At the r2SCAN+rVV10 level, anti-Ruddlesden-Popper Ca4OSb2 shows a G of 38 GPa and a Young modulus of 93 GPa. According to r2SCAN, BGe3Nb5 in I4/mcm has an E_f of -0.3 eV atom⁻¹. According to r2SCAN, Ba2CdF2Li2Te3 in Imm2 has a crystallographic density Dx of 5.07 g/cc and an E_coh of 3.83 eV atom⁻¹. According to r2SCAN+D4, LiH2PO4 in C2 has a net magnetic moment μ of 0.0 μ_B/atom. At the r2SCAN level, a (101) slab of AlGeHf2Nb3Si2 in Pnma (remark: on (101), C next to Hf and Nb, H to Al and Nb) shows a r2SCAN energy of CH4 fragments coadsorbed on neighboring sites of -0.92 eV. Experiment gives AgF (Fm-3m) a smallest direct gap of 4.63 eV (single crystal, direct transition at zone centre). According to HSE06, rock-salt AgF in Fm-3m has a theoretical Eg^dir of 3.05 eV. Experimentally, AsLaOZn (tetragonal ZrCuSiAs-type, P4/nmm) has a band gap of 1.5 eV (quoted from earlier work). At the r2SCAN level, AsLaOZn in Cmcm shows a theoretical electronic band gap of 0.0 eV. At the r2SCAN+U+rVV10 level, Co3H4O8P2 in R-3m shows a bulk modulus of 35 GPa. At the r2SCANh level, BaO6Ta2 in P63/mcm shows an E_f of -3.3 eV atom⁻¹. At the r2SCAN+rVV10 level, AlH3O6W in P63 shows a theoretical electronic band gap of 4.2 eV. Experimentally, OsP4 (P21/c) has a band gap of 0.4 eV (r, CdP4 type, powder, 300 to 500 K, thermal gap, twice the resistivity activation energy, resistivity vs temperature). At the HSE06 level, α-OsP4 shows a theoretical electronic band gap of 1.3 eV. According to r2SCAN+rVV10, the (301) surface of Cs3MgCl5 in I4/mcm has a surface energy γ of 0.3 J/m^2. According to r2SCAN, Pt4In in Cmmm has a volume of 16 Å3/atom. According to derived from a search for surface states (r2SCAN), Al4As4TeZn in Cmc21 has a fraction of the bulk semilocal band gap retained at the surface of 85 %. At the r2SCAN level, RhTa in P4/mmm shows a bulk modulus of 257 GPa. According to r2SCAN+rVV10, As4Mg4Sn in Cmcm has a crystallographic density Dx of 3.81 g/cc and an E_coh of 3.10 eV atom⁻¹.